Computed values

InAlP2 (space group #156), +1.5% biaxial strain in the (0001) plane by PBEsol+D3(BJ) -> total energy per atom referenced to zero strain 5.093 meV/atom, average in-plane stress (tensile positive) 2.357 GPa
Pb2CdS3 (space group #63) by TASK -> harmonic average of the effective mass of holes over crystal directions 0.408 m0
Cd3HgZn2Te6 (space group #156), at 1 GPa by Stillinger-Weber (force field) -> frequency of the lowest Γ-point optical mode (negative values denote imaginary frequencies) 23.26 cm-1
La4Cu2O (space group I4/mmm) by DFT (r2SCAN) -> DOS within ~0.2 eV of E_F 0.842 states/eV per atom
Cs2ScInTe4 (space group #5) by DFT (r2SCAN) -> density ρ 4.303 g/cm3, ⟨d_NN⟩ 3.106 Å, unit cell dimension a 8.594 Å, b 13.57 Å, lattice parameter c 6.763 Å, conventional-cell β 113.7 degrees
Ti3NbIr2 (space group #65) by DFT (r2SCAN) -> heat of formation -0.75 eV per atom
wurtzite beryllium oxide (space group #186), +2% uniaxial strain along [11-20] by hybrid DFT (HSE06) -> calculated direct band gap 9.351 eV; vs lab value: unstrained BeO (bromellite, P63mc): band gap = 10.2 eV
MgLaMn2Al (space group I-4m2) by HSEsol (remark: doubtful: it relaxed to a cell whose proportions differ from the given one's by over 8%) -> cell volume per atom 23.3 Å^3/atom
CaLa2Ir (space group #166) by BLYP (remark: doubtful: it includes the strain energy of another functional's geometry) -> heat of formation -0.52 eV per atom
YPd2Ga (space group #194), at 9 GPa by hybrid DFT (HSE06) (remark: without LO-TO splitting) -> maximum zone-center phonon frequency (no LO-TO splitting) 216 cm-1
TaW3Ni2 (space group Fmm2) by DFT (r2SCAN) -> density ρ 16.40 g/cm3, ⟨d_NN⟩ 2.492 Å, unit cell dimension a 4.731 Å, b 8.484 Å, lattice parameter c 8.577 Å, average distance between W and its 15 nearest neighbours 2.909 Å
LiSrBi (space group P4/nmm) by SOGGA (remark: without LO-TO splitting) -> maximum zone-center phonon frequency (no LO-TO splitting) 348 cm-1
Ca3N2 (calcium nitride) (space group #164), -2.4% biaxial strain in the (10-10) plane by TPSSh -> cell volume per atom 17.2 Å^3/atom
SrMg2H6 (space group #162), -2.25% biaxial strain in the (11-20) plane by vdW-DF-C09 -> total energy per atom referenced to zero strain 2.905 meV/atom, average in-plane stress (tensile positive) -1.637 GPa
ScSb (scandium antimonide) (space group #194) by DFT (r2SCAN) -> DOS within ~0.2 eV of E_F 0.091 states/eV per atom
Mo4GeC2Sb (space group P-6m2) by optB88-vdW -> heat of formation -0.02 eV per atom
DyIrSi3 (space group #107), -1% uniaxial strain along [100] by PBEsol+U (remark: doubtful: the run may have ended in a false, metastable or unconverged electronic or spin state) -> DOS within ~0.2 eV of E_F 0.992 states/eV per atom, spin polarization near the Fermi level -75.10 %, max. atomic spin moment m_s 4.447 μ_B; vs lab value: unstrained DyIrSi3 (I4mm): ordered moment = 8.7 μB (for Dy, average moment, incommensurate modulated structure, 161Dy Mossbauer)
ScTi2N2 (space group #71) by DFT (r2SCAN) -> electrical resistivity at 300 K 27.1 micro-ohm cm
Ca2Br3F (space group #224) by hybrid DFT (HSE06) (remark: doubtful: it includes the strain energy of another functional's geometry) -> excess enthalpy over a mechanical mixture of Fm-3m CaF2 and Fm-3m CaBr2 230.7 meV/atom
Ni2Ir (space group #187) by hybrid DFT (HSE06) (remark: doubtful) -> heat of formation -0.01 eV per atom
SrGeS2 (space group Pm) by WC -> heat of formation -1.38 eV per atom
LiSi2Sb3 (space group #44) by hybrid DFT (HSE06) -> frequency of the lowest Γ-point optical mode (negative values denote imaginary frequencies) 19.55 cm-1
alpha-vanadium pentoxide (space group #59), -1.5% biaxial strain in the (100) plane by HLE17 -> calculated direct band gap 2.103 eV; vs lab value: unstrained V2O5 (Pmmn): smallest direct gap = 2.3 eV (powder, diffuse reflectance)
NaGaAs (space group #12), -2% biaxial strain in the (001) plane by BEEF-vdW (remark: without LO-TO splitting) -> maximum zone-center phonon frequency (no LO-TO splitting) 256 cm-1